Calculated properties

Crystal  Space group  System  Method  Remark  Result  measured
tetragonal V$_4$MoPt$_5$  P4/mmm  (110) face, d$_{slab}$ = 5.7 Å  MACE-MPA-0 (machine-learned potential)  -  surface formation energy 2.43 J/m²  -
monoclinic Y$_5$HfN$_6$  C2/m  neutral vacancy on the Y sublattice (site 2 of 3), 36 atoms/cell  DFT-PBEsol  -  density of states N(E) averaged over approximately E$_F$ ± 0.4 eV 0.088 states/eV per atom  -
γ-Mg$_2$SiO$_4$  -  substitutional Ta on the Mg site, 1-in-8 replacement  DFT-PBEsol  -  cell spin magnetic moment 1 Bohr magnetons  -
FeCo2PtNi4  P4/mmm  Pd substituting for Pt, 1 in 4  DFT-PBEsol  -  density of states N(E) averaged over approximately E$_F$ ± 0.4 eV 1.155 states/eV per atom; degree of spin polarisation around E$_F$ -60.37 %; cell spin magnetic moment 36.94 Bohr magnetons; maximum local spin moment 2.789 Bohr magnetons  -
Cd3Hg3SeTe5  Pmm2  neutral Hg vacancy (site 3 of 3), 24-atom cell, from the pure elements  DFT (LDA)  doubtful: it includes the strain energy of another functional's geometry  defect formation enthalpy ΔH$_f$ 2.17 eV  -
rhombohedral Ti$_2$Fe$_3$Ge$_2$  R3m  substitutional Os on the Fe site (site 2 of 3), 1-in-12 replacement  DFT (r2SCAN)  doubtful  lattice parameter a 4.104 angstrom; c-axis lattice parameter 19.68 angstrom; ⟨d$_{NN}$⟩ (dopant site, 11-fold coordination) 2.654 angstrom; change in average atomic volume 2.003 %  -
monoclinic Rb$_2$CaZn$_2$S$_4$  C2/m  (010) face, d$_{slab}$ = 7.9 Å  hybrid DFT (HSE06)  -  computed lowest direct band-gap energy E$_{dir}$ 2.463 eV  -
Sc2InAlN4  P4/mmm  -  DFT-PBEsol  -  single-crystal elastic constant C13 122.0 GPa; single-crystal elastic constant C33 334.0 GPa; single-crystal elastic constant C44 151.5 GPa; Poisson's ratio (Voigt–Reuss–Hill average) 0.218; isotropic aggregate V$_P$ 8.417 km s⁻¹; v$_t$ (polycrystal) 5.054 km s⁻¹  -
D0c Pt$_3$Al  -  substitutional Ni on the Al site, x_Ni = 12.5%  DFT (LDA)  -  density of states N(E) averaged over approximately E$_F$ ± 0.4 eV 0.780 states/eV per atom  -
sillimanite (Al$_2$SiO$_5$)  -  substitutional As on the Si site, 1-in-4 replacement  HISS  -  computed largest spacing between adjacent energy levels near the Fermi level 2.838 eV; computed occupied-unoccupied gap 2.507 eV; cell spin magnetic moment 1 Bohr magnetons; maximum local spin moment 0.205 Bohr magnetons  undoped Al2SiO5 (Pnma): band gap = 9.1 eV (single crystal, XPS valence edge plus core-level electron energy loss onset)
monoclinic Sc$_4$SbS$_2$  P2$_1$/m  -  vdW-DF-cx  -  density of states N(E) averaged over approximately E$_F$ ± 0.4 eV 0.603 states/eV per atom  -
orthorhombic LaSc$_3$H$_4$I$_8$  Imm2  -  r2SCAN+D3(BJ)  -  heat of formation -1.40 eV atom⁻¹  -
Sc6Rh5Ge  Immm  (001) surface, 6.8 Å film  r2SCAN+rVV10  doubtful  work function Φ 4.00 eV  -
triclinic Ga$_3$BAs$_4$  P1  neutral antisite As on the Ga sublattice (site 2 of 3), 32 atoms/cell  DFT (LDA)  -  computed occupied-unoccupied gap 0.000 eV  -
trigonal CaMg$_2$PBi  P3m1  (11$\bar{2}$0) face, d$_{slab}$ = 6.7 Å  DFT-PBEsol  -  electron affinity 3.74 eV  -
tetragonal CaRhCoP$_2$  I$\bar{4}$m2  (100) face, d$_{slab}$ = 3.9 Å  DFT (r2SCAN)  doubtful: it includes the strain energy of another functional's geometry  surface formation energy 1.38 J/m²  -
anti-ThCr2Si2-type La$_2$BiO$_2$  -  substitutional Ca on the Bi site, 1-in-5 replacement  vdW-DF  -  density of states N(E) averaged over approximately E$_F$ ± 0.4 eV 0.115 states/eV per atom  -
HfTaSb2  P21  -  mBEEF  -  cell volume per atom 20.1 Å³/atom  -
BaFe2H6  P6/mmm  (10-11) surface, 9.2 Å film  HISS  doubtful: this k-mesh is coarse for a metal  work function Φ 3.45 eV  -
Zn2WMoN4  P-6m2  -  hybrid DFT (HSE06)  -  computed lowest direct band-gap energy E$_{dir}$ 2.340 eV  -
Pd8AgZn2  C2/m  (100) surface, 13.1 Å film  PET-OMAD-S (machine-learned potential)  -  surface formation energy 1.77 J/m²  -
Ni2Mn3O8  C2/m  Fe substituting for Ni, 1 in 8  DFT (r2SCAN)  -  cell spin magnetic moment 18 Bohr magnetons; maximum local spin moment 3.552 Bohr magnetons  -
zinc-blende GaSb  F-43m  Te substituting for Sb, 1 in 16  DFT-PBEsol  doubtful  ΔE$_{sub}$ 0.30 eV  -
MgAgAs-type TiPtGe  -  -  B3PW91  -  computed largest spacing between adjacent energy levels near the Fermi level 2.036 eV; computed occupied-unoccupied gap 2.036 eV  -